First-principles data

When orthorhombic BeHg3TeS3 (No. 38) is calculated with GGA-PBEsol, the G_H is 19.32 GPa, the Hill-averaged Young's modulus is 52.21 GPa, the maximum phonon frequency at Γ (simulation cell) is 528.9 cm⁻¹, the enthalpy of mixing ΔH_mix from the Amm2 end members BeHg3Te4 and BeHg3S4 is -11.39 meV per atom, the ν_H is 0.351 and the polycrystalline longitudinal sound velocity is 3.445 km s⁻¹.
When a neutral S-on-Br antisite in AlSBr (C2/m) (36-atom cell) is calculated with optPBE-vdW, the calculated max. energy gap near E_F is 3.048 eV and the calculated E_gap (HOMO-LUMO) is 0.000 eV.
We ran GGA-PBEsol on orthorhombic Ba2CaS3(100) surface (No. 71) (8.6 Å slab) and found that its electron affinity χ is 1.9 eV.
We ran PET-OMat-S (machine-learned potential) on Fe on the Pt site in Cu3Au-type VPt3 (site fraction 1/24) and found that its energy of substitution is 0.1 eV.
We ran rVV10 on a neutral Hf vacancy defect (8-fold site) in monoclinic Hf2STe3 (No. 12) (supercell of 36 atoms) and found that its DOS near E_F (about ±0.4 eV) is 0.325 states/eV per atom.
When a 2D sheet of Fe2NiTe2 is calculated with HSE06 (remark: doubtful: this k-mesh is coarse for a metal), the electron work function is 4.4 eV.
When hexagonal BaGa (No. 194) is calculated with HSEsol, the DOS near E_F (about ±0.2 eV) is 0.963 states/eV per atom.
When Ca on the Sr site in orthorhombic strontium stannate (No. 74) (site fraction 1/6) is calculated with GGA-PBEsol, the energy of substitution is 0.1 eV.
When Cs2AgNbS4 (Fddd) is measured, a = 5.947, b = 14.09, c = 24.605 Å (diffraction, on the paper's own axes). We ran HSE06 on orthorhombic Cs2AgNbS4 (No. 70) and found that its a is 6.003 Å, its unit cell dimension b is 14.47 Å, its lattice parameter c is 25.09 Å, its theoretical density is 3.626 g/cm³, its mean nearest-neighbor separation is 2.651 Å and its shortest interatomic contact is 2.284 Å.
We ran SevenNet-0 (machine-learned potential) on hR24-tungsten triboride(10-10) surface (4.5 Å slab) and found that its surface energy γ is 3.0 J/m2.
We ran r²SCAN on neutral O in an interstitial position in tetragonal Nb2Pd9Zn (No. 123) (supercell of 24 atoms) (remark: doubtful: the average over energy may be far from the value at the Fermi level itself, and can even change the other way) and found that its DOS near E_F (about ±0.4 eV) is 0.355 states/eV per atom.
We ran r²SCAN+rVV10 on cubic Zr4Ni7Ge6 (No. 229) and found that its DOS near E_F (about ±0.4 eV) is 0.755 states/eV per atom.
When Na2CaZn2O4 (C2/m) is calculated with HISS, the calculated max. energy gap near E_F is 4.277 eV and the calculated E_gap (HOMO-LUMO) is 4.277 eV.
We ran HISS on hexagonal Sc3Rh2In3(10-10) surface (No. 189) (6.4 Å slab) and found that its calculated E_gap is 0.0 eV.
We ran r²SCAN+SOC on Sc8Pt4Cu2ZnCd (P2/m) and found that its ΔH_f is -0.9 eV atom⁻¹.
When trigonal Li3NdBi2(10-10) surface (No. 164) (4.0 Å slab) is calculated with PBEsol+SOC, the net spin moment is 0.6 Bohr magnetons per atom.